Calculated properties

With r²SCAN, we obtain for Ra3LaMn2O8 (Amm2) a volume per atom of 15.4 Å³ per atom.
Calculations on hexagonal YGaO$_{3}$ (P6$_{3}$cm) with r²SCAN yield a volume per atom of 12.3 Å³ per atom.
Calculations on Zr$_{5}$InBi$_{3}$ (P6$_{3}$/mcm) with r²SCAN yield a volume per atom of 23.1 Å³ per atom.
With r²SCAN, we obtain for Er$_{4}$SiTe$_{3}$ (Cmmm) a volume per atom of 27.4 Å³ per atom.
With r2SCAN+rVV10, we obtain for KRhCd$_{3}$ (Imma) a volume per atom of 27.1 Å³ per atom.
With r²SCAN, we obtain for TiGe$_{64}$ (P$\bar{4}$3m) a volume per atom of 22.8 Å³ per atom.
Calculations on In$_{3}$Sn (C2/m) with r²SCAN yield a volume per atom of 26.6 Å³ per atom.
Calculations on olivine-type CaYGaO$_{4}$ with r²SCAN yield a volume per atom of 14.1 Å³ per atom.
With r²SCAN, we obtain for TiCr$_{5}$ (Cmmm) a volume per atom of 13.6 Å³ per atom.
With r2SCAN+U, we obtain for double perovskite SFMO (I4/m) a volume per atom of 12.3 Å³ per atom. Experiment gives Sr2FeMoO6 (I4/mmm) a volume of 12.28 Å³/atom (diffraction).
With r2SCAN+rVV10, we obtain for Rb$_{2}$NaCeBr$_{6}$ (Fm$\bar{3}$m) a volume per atom of 36.6 Å³ per atom.
Calculations on Hf$_{2}$ZrN (R$\bar{3}$m) with r²SCAN yield a volume per atom of 17.5 Å³ per atom.
Calculations on NaCaPt$_{2}$Ge (C2) with r²SCAN yield a volume per atom of 20.5 Å³ per atom.
Calculations on MgFe$_{2}$Sb$_{2}$O$_{9}$ (Pnma) with r2SCAN+U yield a volume per atom of 13.3 Å³ per atom.
Calculations on zircon-type TmCrO$_{4}$ with r²SCAN yield a volume per atom of 12.6 Å³ per atom. In experiments on it, the volume is 12.74 Å³/atom (diffraction).
Calculations on CoGaAl (Pnma) with r²SCAN yield a volume per atom of 14.7 Å³ per atom.